Simulation summary

Within r2SCAN, BaAu2In5 (C2/m) is found to have an absolute value of eQV_zz/h at the gold nucleus of 76.3 MHz and a highest Au NQR frequency of 42.0 MHz. The Mössbauer signal from 189Os nuclei in LiCm2OsO6 (P2_1/c, no. 14) was studied in r2SCAN, where its nuclear quadrupole coupling constant of osmium equals 2.36 mm/s, its Os-site V_zz equals 3.32 ×10²¹ V/m² and its η_Q(Os) equals 0.47. Within r2SCAN, La2NiMnO6 (Fm-3m, no. 225) is found to have a Curie transition temperature of 315 K, a T_ord (mean field) of 526 K, a spin-wave stiffness constant D of 113 meV Å² and a micromagnetic exchange constant of 2.0 pJ/m. Experimentally, La2NiMnO6 (P21/c) has a Curie temperature of 288 K (roughly, by SQUID magnetometry, on a single crystal). Within r2SCAN, NbCoIr (P6_3/mmc, no. 194) (remark: With all its spins parallel, the crystal lies 16 meV per spin above this order in r2SCAN, which is far less than in the model. So its spins don't follow the model, and none of these values can be relied on) is found to have a Néel point of 177 K and a Curie-Weiss temperature θ_CW of 14 K. Within r2SCAN + spin-orbit coupling, ZrNb2Mn9 (R-3m, no. 166) is found to have a MAE density of 0.53 MJ/m³ and a magnetic anisotropy energy (MAE) of 0.066 meV per magnetic atom. Within r2SCAN, Cu2FeSn3S8 (R-3m, no. 166) is found to have a mean Bader charge on copper atoms of 0.60 e, a mean Bader charge on iron atoms of 1.18 e, a mean Bader charge on tin atoms of 1.64 e and a mean Bader charge on sulfur atoms of -0.91 e. Within r2SCAN, VMoN2 (P63/mmc) (remark: The state that began with all its spins parallel has lost its moments, and lies 107 meV per spin above this order in r2SCAN, which is far less than parallel spins do in the model. So its spins don't follow the model, and none of these values can be relied on) is found to have a Curie-Weiss temperature θ_CW of -1610 K. LiH2PO4 (Pna2_1, no. 33) (calculated at 300 K) was studied in r2SCAN, where its κ_L equals 3.4 W m⁻¹ K⁻¹, its lattice thermal conductivity without isotope scattering equals 3.4 W m⁻¹ K⁻¹, its lattice thermal conductivity κ_L for 100 nm grains equals 2.5 W m⁻¹ K⁻¹, its thermal diffusivity α (lattice only) equals 1.6 mm²/s and its heat-capacity-weighted relative anharmonic linewidth (% of phonon frequency) equals 2.2. The Mössbauer signal from 193Ir nuclei in LaCoIrGe2 (I-4m2, no. 119) was studied in r2SCAN, where its quadrupole splitting (QS) at the Ir site equals -0.25 mm/s, its Ir-site V_zz equals -1.61 ×10²¹ V/m² and its η_Q(Ir) equals 0.03. Within HSE06 + spin-orbit coupling, CB electrons in ZnBeTe2 (I-42d, no. 122) is found to have a peak relaxation-time-normalized power factor at room temperature with S at least 100 μV K⁻¹ in absolute value of 8.1 ×10¹⁰ W/(m K² s). P-type carriers in Bi3SeS3 (P2_1/m, no. 11) was studied in HSE06 + spin-orbit coupling, where its thermoelectric power at room temperature and a carrier density of 1e+21 cm⁻³ equals -8 μV/K. K6FeF12 (R-3, no. 148) was studied in r2SCAN+U shifted to the HSE06 gap, where its calculated onset–gap separation (E_onset − E_gap) equals 0.10 eV, its threshold energy for direct absorption of 10 per micrometer equals 4.99 eV, its 589 nm absorption coefficient due to k-conserving transitions equals 0.00 per μm and its photovoltaic efficiency limit of a 0.5 μm film from direct optical transitions equals 4.9 %. A Ge_{i} center in phenacite-type Ge3N4 was studied in r2SCAN with HSE06 band edges (remark: further charges may be stable), where its E_CBM - E(+/0) equals 0.06 eV. SrEu2AsCl3 (P4/mmm) was studied in r2SCAN+U, where its Curie-Weiss temperature θ_CW equals -11 K. Within r2SCAN+rVV10 with HSE06 band edges, the WN(10-10)/PdSe2(001) contact (remark: this method failed a lab check: a barrier's change between two metals on one substrate) is found to have an electron injection barrier of 0.18 eV. Within HSE06, the FeCr2Se4(001) surface (C2/m, no. 12) (outermost layer Se, subsurface Cr, from the bulk band edges) is found to have a surface IP of 5.73 eV.